[r²SCAN] B20 MnSi: largest atom-resolved magnetic moment = 2.19 Bohr magnetons, J_s = 1.00 T, abs(P(E_F)) = 67 %, FM stabilisation energy against the most favourable competing order = 58.8 meV per magnetic atom; vs observed: ordered moment = 0.4 μB (cubic B20, for Mn, 0 K), saturation magnetisation = 0.205 T (B20, bulk)
[r²SCAN] hexagonal Mn5Si3: largest atom-resolved magnetic moment = 3.25 Bohr magnetons, J_s = 1.62 T, abs(P(E_F)) = 8 %, FM stabilisation energy against the most favourable competing order = 88.5 meV per magnetic atom; vs observed: ordered moment = 2.3 μB (for Mn, the largest of the sites' moments)